Computed values

r-boron nitride, -2% uniaxial deformation along [112̄0] by DFT (LDA) → atomic volume 8.4 Å^3/atom; vs experiment: unstrained BN (F-43m): volume 5.91 Å³/atom (diffraction)
Be₂Zn₃S₂Se₃ (R3m) by DFT-PBEsol → atomic volume 19.0 Å^3/atom
ZrSe2 (P21/m) by DFT-PBEsol → theoretical minimum direct band gap 0.680 eV; vs experiment: ZrSe2 (P-3m1): smallest direct gap 1.61 eV
BaAl2SnO6 (R-3) by DFT (r2SCAN) → hole conductivity effective mass (directional harmonic mean) 1.748 mₑ, highest zone-center phonon frequency of the computed cell 638.6 cm-1